DFT results

r2SCAN+rVV10 predicts that the (121) monoclinic Th4SiBi3 surface (P2/c) has a surface energy of 0.87 J/m².

PBEsol, with HSE06's band energies gives tetragonal ordered Cd0.5Zn0.5Te (I-42d) (carriers: electrons) an electron mobility from full matrix elements, along the best axis of 1400 cm²/(V s), an electron mobility in the basal plane, where the crystal is tetragonal, trigonal or hexagonal of 1400 cm²/(V s), an electron mobility along c, where the crystal is tetragonal, trigonal or hexagonal of 1400 cm²/(V s), a weighted electron mobility, the mobility times the density-of-states mass to the power 3/2 of 46 cm²/(V s), a momentum relaxation time of electrons of 87 fs and a size of the Seebeck coefficient with 10¹⁸ electrons per cm³, by that model of 200 μV/K.

r2SCAN gives cubic Y3Ni4Ga4 (I-43m) a mean linear thermal expansion at 300 K in the full quasi-harmonic approximation by r2SCAN of 11.9 10⁻⁶/K and a share of the positive part of the expansion at 300 K that modes with a negative Grüneisen parameter cancel, by r2SCAN of 0.00 %.

r2SCAN gives rhombohedral Sc2Fe3Al (R-3m) a largest atomic moment of 2.43 μB, a magnetisation of 0.00 T, a size of the spin polarisation at Fermi level of 0.00 % and a lead of parallel spins over the best other order of -26 meV per magnetic atom.

r2SCAN gives orthorhombic TiGaGe (Cmcm) a density of 6.66 g/cm³, an energy above competing phases of 17 meV/atom, a cohesive energy of 4.26 eV/atom and a states at Fermi level of 0.50 per eV per atom.

HSE06 gives monoclinic Fe3Se4S2 (Pm) a calculated band gap of 1.53 eV.

r2SCAN+D4, for the best-conducting or the mean polarisation predicts that trigonal Pt5Ag7 (P-3m1) (remark: above a zero of ε1 at 5.97 eV that is too damped to count) has an energy of the lowest plasmon for the best-conducting or the mean polarisation of 23.19 eV.

a thermal average over PBEsol's bands (fitted to HSE06's, with spin-orbit coupling) predicts that tetragonal ZnBeTe2 (P-4m2) has a holes' conductivity mass on HSE06's bands of 0.420 mₑ.

HSE06 gives orthorhombic La4O4S3 (Amm2) a calculated band gap of 3.43 eV.

HSE06 predicts that stannite-type Cu2FeGeSe4 has a calculated band gap of 1.26 eV.

r2SCAN, from the elastic constants predicts that rhombohedral Cu2CdSn3S8 (R-3m) has a longitudinal sound speed of a polycrystal of 4.39 km/s, a shear sound speed of a polycrystal of 2.35 km/s and a Debye temperature from the elastic constants of 263 K.

r2SCAN predicts that defect chalcopyrite mercury gallium telluride (I-4) has an electronic permittivity by r2SCAN of 10.01.

Boltzmann equation in r2SCAN predicts that tetragonal barium trisulfide (BaS3) (P-42_1m) has a share of the lattice thermal conductivity that is tunnelling between modes at 300 K by the Boltzmann equation in r2SCAN of 4.82 %, a ratio of the lattice thermal conductivity in r2SCAN at 300 K in the best direction to that in the worst of 1.09, a lattice thermal conductivity in r2SCAN at 300 K in the worst direction of 1.68 W/(m K), a mean width of the phonons, as a share of their frequency, in r2SCAN at 300 K of 3.6 % and a mean lattice thermal conductivity at 300 K by the Boltzmann equation in r2SCAN of 1.78 W/(m K).

HSE06 with spin-orbit coupling where it matters, at 300 K predicts that orthorhombic Ba2GeSe2S2 (Ama2) (carriers: holes) has a density-of-states mass of the holes in HSE06 of 0.95 mₑ.

r2SCAN+rVV10 predicts that the (20-21) hexagonal AuSb surface (P6_3/mmc) has a surface energy of 0.60 J/m².

r2SCAN predicts that orthorhombic Mg2InPN4 (Pmn2_1) has a magnetic moment of 0.00 μB per atom.

PBEsol predicts that tetragonal Ta2W3Re2 (I4/mmm) has a magnetic moment of 0.00 μB per atom.

r2SCAN with independent particles and HSE06's gap, at 589 nm gives CaFe2O4-type strontium yttrium oxide a birefringence at 589 nm, if that lies below the direct gap of 0.037 and a refractive index at 589 nm, if that lies below the direct gap of 1.93.

derived from displacements and Berry phases for the dielectric response (r2SCAN+U) gives CdNi2TeO6 (R3) a mean frequency of the polar vibrations of 233 cm⁻¹.

r2SCAN gives orthorhombic Ta2Nb10RhAu3 (Pmmm) a width of the hyperbolic range of photon energy of 0.00 eV, a chroma C* of 0.6, a lightness L* of 84, a redness a* of 0.00, a yellowness b* of -1 and a least plasma energy over polarisations of 2.52 eV.

r2SCAN+rVV10 predicts that rhombohedral Ti2VMo2 (R-3m) (remark: the magnetic order is undecided) has a magnetic moment of 0.12 μB per atom.

r2SCAN+rVV10 gives the (112) CuAu-I-type GaSb0.5As0.5 surface a surface energy of 0.71 J/m².

r2SCAN gives monoclinic Y4NiS3 (P2/c) a resistivity at 300 K of a square wire 8 nm wide in r2SCAN, with any correction for spin-orbit coupling of 110.9 μΩ cm, a Drude lifetime of the electrons at 300 K of 14.2 fs, a phonon-limited resistivity at 77 K by Ziman's formula in r2SCAN, with any correction for spin-orbit coupling of 16.04 μΩ cm, a plasma energy in r2SCAN of 1.93 eV, a rise of the phonon-limited resistivity with temperature at 300 K in r2SCAN, with any correction for spin-orbit coupling of 0.357 % per K and a ratio of the highest to the lowest resistivity by direction in r2SCAN, with any correction for spin-orbit coupling of 1.67.

HSE06 predicts that monoclinic Ho2MgGeO6 (P2_1/c) has a lattice thermal conductivity along a at 300 K by the Boltzmann equation in HSE06 of 6.96 W/(m K), a lattice thermal conductivity along b at 300 K by the Boltzmann equation in HSE06 of 6.69 W/(m K), a lattice thermal conductivity along c at 300 K by the Boltzmann equation in HSE06 of 6.69 W/(m K), a free path beyond which half of the heat is carried at 300 K by the Boltzmann equation in HSE06 of 85.5 nm, a mean lattice thermal conductivity with one isotope of each element at 300 K by the Boltzmann equation in HSE06 of 6.80 W/(m K) and a share of the heat-carrying phonons' scattering that is by four-phonon collisions at 300 K by the Boltzmann equation in HSE06 of 7.4 %.

Boltzmann equation in r2SCAN+rVV10 gives chalcopyrite silver gallium telluride a share of the lattice thermal conductivity that is tunnelling between modes at 300 K by the Boltzmann equation in r2SCAN of 6.00 %, a ratio of the best direction's lattice thermal conductivity to the worst's at 300 K by the Boltzmann equation in r2SCAN of 1.04, a lattice thermal conductivity in its worst direction at 300 K by the Boltzmann equation in r2SCAN of 1.53 W/(m K), a mean width of the phonons, as a share of their frequency, at 300 K by the Boltzmann equation in r2SCAN of 3.30 % and a mean lattice thermal conductivity in r2SCAN with dispersion forces at 300 K of 1.6 W/(m K). Experimentally, it has a thermal conductivity of 1 W/(m K) (chalcopyrite, 300 K).

HSE06 gives tetragonal In2Se2S (I4_1md) a calculated band gap of 2.33 eV.

r2SCAN predicts that 2H-gallium(II) sulfide has an electronic permittivity of 5.93. Experiment gives it an electronic permittivity of 6.7 (hexagonal, in the basal plane).

Meep, on r2SCAN predicts that MgTi4Co5 (P4/mmm) has a contrast of the mask's dense lines of 92.9 % and a mask's difference in best focus between two pitches of 13.2 nm.

HSEsol predicts that M'-LuTaO4 (P2/c) has a calculated band gap of 5.74 eV.

r2SCAN predicts that matlockite-type barium fluoride bromide (P4/nmm) has a bulk modulus of 41 GPa. As measured, it has a bulk modulus of 42 GPa (powder, high-pressure X-ray diffraction).

HSE06 gives monoclinic ZnIn2TeSe3 (P2/m) a calculated band gap of 1.47 eV.

r2SCAN+rVV10 gives monoclinic disodium tellurate (Na2TeO4) (P2_1/c) a magnetic moment of 0.00 μB per atom.